DFT results

monoclinic ordered IrAuGa₁.₅Al₁.₅ in Pm, monoclinic, -0.8% uniaxial strain along [001] by PET-MAD-S 1.6 (machine-learned potential) -> strain energy 0.567 meV atom⁻¹, axial stress under uniaxial loading (tensile positive) -1.363 GPa
monoclinic magnesium metasilicate in C2/m, monoclinic, +3% biaxial strain in the (100) plane by LDA (remark: without LO-TO splitting) -> maximum zone-center phonon frequency (no LO-TO splitting) 1003 cm-1 [observed: unstrained MgSiO3 (R-3): highest zone-centre phonon = 802 cm⁻¹ (powder, 293 K, Raman spectroscopy)]
rock salt silver monobromide by optB88-vdW -> computed energy band gap 0.9 eV [observed: band gap = 2.7 eV (indirect)]
hexagonal TiMo₃S₈ in P-6m2, hexagonal by PBE+D3(BJ) -> lattice parameter a 3.181 Å, cell length c 23.91 Å, ρ_calc 4.693 g/cm³, mean nearest-neighbour distance 2.402 Å
cubic CsRbTeI₆ in F-43m, cubic by HSE06 -> computed energy band gap 1.8 eV
rhombohedral TaNb₂C₃ in R32, rhombohedral, +1.5% uniaxial strain along [0001] by PET-MAD-S 1.6 (machine-learned potential) -> strain energy 4.185 meV atom⁻¹, axial stress under uniaxial loading (tensile positive) 7.567 GPa
ScGeGaTe₄, two-dimensional crystal, on the lattice of ScGeSbTe4 by r2SCAN -> work function 5.4 eV
AlB2-type titanium diboride, +1.12% shear strain between [0001] and [1-100] by SevenNet-0 (machine-learned potential) -> lowest zone-centre optic mode frequency (negative when imaginary) 348.6 cm-1
hcp gold in P6₃/mmc, hexagonal by LDA (remark: doubtful) -> DOS within ~0.2 eV of E_F 0.306 states/eV per atom
CoPt3Si4 in Pm, +4.5% shear strain between [010] and [001] by SevenNet-l3i5 (machine-learned potential) -> strain energy 4.226 meV atom⁻¹, shear component of the stress tensor 2.277 GPa
orthorhombic scandium orthoniobate in Cmmm, orthorhombic, +3.6% shear strain between [100] and [001] by PBEsol -> average electron effective mass 0.82 m_0
monoclinic GeSn₂N₄ in Pm, monoclinic by PET-MAD-S 1.6 (machine-learned potential) -> heat of formation 0.1 eV per atom
tetragonal Hf₂HgN₂ in P4mm, tetragonal by PET-OMAD-S (machine-learned potential) -> cell volume per atom 18 A^3/atom
Cs4HfTiCl12 in R-3m, at 8 GPa by PBEsol -> ΔV/V -23.66 %
trigonal ordered CdSe₀.₅Te₀.₅ in P3m1, trigonal, at 8 GPa by PBEsol -> cell volume per atom 27 A^3/atom
WMoAgAl5 in P4/mmm, +3.6% biaxial strain in the (100) plane by r2SCAN -> cell volume per atom 16 A^3/atom
BaTiV2O8 in I-4m2, at 1.5 GPa by LDA -> ΔV/V -1.156 %
Sr2GaSbO6 in I4/m by PBEsol -> computed energy band gap 1.6 eV [observed: band gap = 3.52 eV (powder, 295 K, diffuse reflectance)]
tetragonal Tm₂Ni₂Sn in P4/mbm, tetragonal by PBE -> cell volume per atom 19 A^3/atom
orthorhombic Co₂InNi in Cmmm, orthorhombic by MACE-MPA-0 (machine-learned potential) -> Voigt–Reuss–Hill shear modulus 52.87 GPa, Young's modulus E in the Hill approximation 143.0 GPa, Voigt-Reuss-Hill Poisson ratio ν_VRH 0.352, polycrystalline longitudinal elastic wave velocity v_l 5.051 km s⁻¹, speed of sound (shear waves, polycrystal) 2.414 km s⁻¹, θ_D from elastic constants 340.9 K
cubic VCoSi in F-43m, cubic, +3% uniaxial strain along [001] by PET-OMat-S+D3(BJ) (machine-learned potential) -> lowest zone-centre optic mode frequency (negative when imaginary) 291.5 cm-1
orthorhombic PdCoSi in Amm2, orthorhombic by PET-OMat-S (machine-learned potential) -> lowest zone-centre optic mode frequency (negative when imaginary) 72.63 cm-1
Pb2TiSnO6 in P4/mmm by HSEsol -> computed energy band gap 3.0 eV
β-quartz silicon(IV) oxide, +1% biaxial strain in the (0001) plane by non-SCC DFTB (tight binding) -> cell volume per atom 13 A^3/atom [observed: unstrained SiO2 (P6222): volume = 13.23 Å³/atom (diffraction)]
trigonal Tl₂LiInCl₆ in P-3m1, trigonal by PBE0 -> computed energy band gap 5.6 eV
MgHgZn2O4 in P3m1 by PBEsol+D3(BJ) (remark: without LO-TO splitting) -> maximum zone-center phonon frequency (no LO-TO splitting) 611 cm-1
tetragonal zinc monoselenide in P4/nmm, tetragonal by r2SCAN+D3(BJ) -> cell volume per atom 22 A^3/atom [observed: ZnSe (F-43m): volume = 22.76 Å³/atom (diffraction)]
manganese metatitanate-II, -3% biaxial strain in the (0001) plane by PBE -> computed minimum direct band gap 0.843 eV
cubic Mg₂AgZn in Fm-3m, cubic, at 8 GPa by PBEsol -> lattice parameter a 6.326 Å, ρ_calc 5.821 g/cm³, mean nearest-neighbour distance 2.739 Å, ⟨d_NN⟩ (Zn site, 8-fold coordination) 2.739 Å
tetragonal ordered Sc₀.₆In₀.₄N in I4/mmm, tetragonal by PET-OMat-S+D3(BJ) (machine-learned potential) -> lowest zone-centre optic mode frequency (negative when imaginary) 95.36 cm-1
fluorite-type cobalt disilicide, -2% uniaxial strain along [111] by PET-MAD-S 1.6 (machine-learned potential) (remark: without LO-TO splitting) -> maximum zone-center phonon frequency (no LO-TO splitting) 323 cm-1
TiSi in Cmmm, -0.8% uniaxial strain along [001] by PET-MAD-S 1.6 (machine-learned potential) -> strain energy 0.559 meV atom⁻¹, axial stress under uniaxial loading (tensile positive) -1.627 GPa